Computed values

DFT (PBEsol) run on L12 Fe3Pt (space group Pm-3m), (001)-plane biaxial strain: +2%, cell clamped out of plane finished: density of states within about 0.2 eV of the Fermi energy = 1.097 states/eV per atom, average electron speed at the Fermi level = 2.830 10⁵ m/s, spin polarization P close to the Fermi level = -70.10 %, largest single-site spin moment (m_max) = 2.734 μ_B; vs observed: unstrained Fe3Pt (Pm-3m): ordered moment = 2.7 μB (for Fe)
DFT-LDA run on AgCuNiSn (space group R3m) finished: density of states within about 0.2 eV of the Fermi energy = 0.423 states/eV per atom
DFT (PBE) run on CoIr2Si6 (space group P-3m1) finished: density of states within about 0.2 eV of the Fermi energy = 0.318 states/eV per atom
DFT (PBEsol) run on ordered ZrTa0.5Nb0.5S2Se2, 2D form (remark: doubtful) finished: density of states within about 0.2 eV of the Fermi energy = 0.464 states/eV per atom
DFT-LDA run on trigonal GeSSe (space group P3m1) finished: density of states within about 0.2 eV of the Fermi energy = 0.228 states/eV per atom, shear modulus (VRH average) = 21.80 GPa, E_Hill = 56.24 GPa, elastic modulus C11 = 123.4 GPa, elastic modulus C12 = 55.13 GPa, elastic modulus C13 = 24.79 GPa
r2SCAN meta-GGA run on cubic MnAu (space group Pm-3m) (remark: not the ground state) finished: density of states within about 0.2 eV of the Fermi energy = 0.413 states/eV per atom, average electron speed at the Fermi level = 9.485 10⁵ m/s, spin polarization P close to the Fermi level = -33.44 %, largest single-site spin moment (m_max) = 4.166 μ_B; vs observed: MnAu (body-centred tetragonal, c/a < 1, P4/mmm): ordered moment = 4.2 μB (for Mn)
DFT (PBE) run on Co2Cu (space group P-3m1), +2% biaxial strain in the (0001) plane finished: density of states within about 0.2 eV of the Fermi energy = 0.714 states/eV per atom, average electron speed at the Fermi level = 3.802 10⁵ m/s, spin polarization P close to the Fermi level = -54.07 %, largest single-site spin moment (m_max) = 1.630 μ_B
SCAN run on rhombohedral LuWAs3 (space group R-3c) finished: density of states within about 0.2 eV of the Fermi energy = 0.587 states/eV per atom
r2SCAN meta-GGA run on orthorhombic CuAlSn2O6 (space group Pmm2) (remark: doubtful) finished: density of states within about 0.2 eV of the Fermi energy = 0.126 states/eV per atom, spin polarization P close to the Fermi level = -75.33 %
RPBE run on hexagonal TiAl (space group P-6m2) finished: density of states within about 0.2 eV of the Fermi energy = 1.296 states/eV per atom, average electron speed at the Fermi level = 2.869 10⁵ m/s
DFT (PBE) run on bcc In finished: density of states within about 0.2 eV of the Fermi energy = 0.501 states/eV per atom, average electron speed at the Fermi level = 13.84 10⁵ m/s, elastic modulus C11 = 33.72 GPa, elastic modulus C12 = 34.33 GPa, elastic modulus C44 = 8.81 GPa
DFT-LDA run on hexagonal SnVS2Se2 (space group P-6m2) finished: density of states within about 0.2 eV of the Fermi energy = 0.401 states/eV per atom, spin polarization P close to the Fermi level = -47.35 %, largest single-site spin moment (m_max) = 0.716 μ_B